| Formula | Symmetry | Case | Method | Remark | Result | experiment |
|---|---|---|---|---|---|---|
| Bi3Sb3Se4Te5 | - | sheet | PBE | doubtful | E_vac − E_CBM 4.38 eV | - |
| ordered MoS1.25Se0.75 | P3m1, no. 156 | neutral sulfur vacancy (site 4 of 5), pure-element reservoirs, 36-atom supercell | LDA | doubtful: it includes the strain energy of another functional's geometry | defect formation enthalpy ΔHf 3.58 eV | - |
| Sr2FeO4 | - | (001) film, about 12 Å thick (on the ordered crystal's own axes), with Cd for the outermost Sr | PBE | - | net magnetic moment μ 0.47 μB per atom | - |
| Hf2TiSnS8 | - | sheet | GLLB-SC | - | electron effective mass 0.39 m_e | - |
| L12 lanthanum tristannide | - | - | WC | doubtful: it includes the strain energy of another functional's geometry | formation energy -0.63 eV atom⁻¹ | formation enthalpy -242.8 kJ/mol (powder, direct calorimetry) |
| (11-20) ordered Cd0.75Zn0.25Se surface | P3m1, no. 156 | film 4.2 angstroms in thickness | LDA | doubtful: it includes the strain energy of another functional's geometry | surface energy σ 0.35 J/m2 | - |
| zinc-blende cadmium selenide | - | phosphorus-on-selenium substitution, 1-in-16 replacement | LDA | - | lattice parameter a 5.979 angstrom; average distance from the dopant site to its 4 nearest neighbors 2.448 angstrom; relative variation of the volume per atom -0.928 % | - |
| ordered Sn0.125Si0.875C | Cm, no. 8 | - | LAK | doubtful: it includes the strain energy of another functional's geometry | formation energy -0.09 eV atom⁻¹ | - |
| (010) FeB-type titanium monosilicide surface | - | film 3.6 angstroms in thickness | LDA | - | average nearest-neighbor distance ⟨dNN⟩ 2.454 angstrom; film thickness measured between the outermost atomic centers 2.083 angstrom; shortest interatomic distance d_min 2.369 angstrom | - |
| BiSbSe3 | - | sheet | PBE+D3(BJ) | doubtful: it includes the strain energy of another functional's geometry | formation energy -0.28 eV atom⁻¹ | - |
| (001) rock-salt hafnium mononitride surface | Fm-3m, no. 225 | film 11.3 angstroms in thickness | r²SCAN | - | electronic density of states near the Fermi level (within about 0.2 eV) 0.301 states/eV per atom | - |
| CdZn2S3 | P3m1, no. 156 | neutral zinc vacancy (site 2 of 4), 36-atom simulation cell | PBE | - | mean outward displacement of first-shell atoms from the defect site 0.027 angstrom; maximum host-atom displacement 0.089 angstrom | - |
| In3NPAs | P3m1, no. 156 | - | PET-OMat-S (machine-learned potential) | - | cell volume per atom 23.8 Å³ per atom | - |
| In3Al2GaP3As3 | Cm | - | revPBE | - | hole eff. mass (directional harmonic avg.) 0.183 m_e | - |
| Ga5As4Sb | R3m | - | PBEsol | - | min. optical phonon freq. at Γ (imag. as negative) 36.85 cm⁻¹ | - |
| LiBe2PbGe | P4/nmm | (100) surface, 7.9 Å film | PBE | - | workfunction 3.70 eV | - |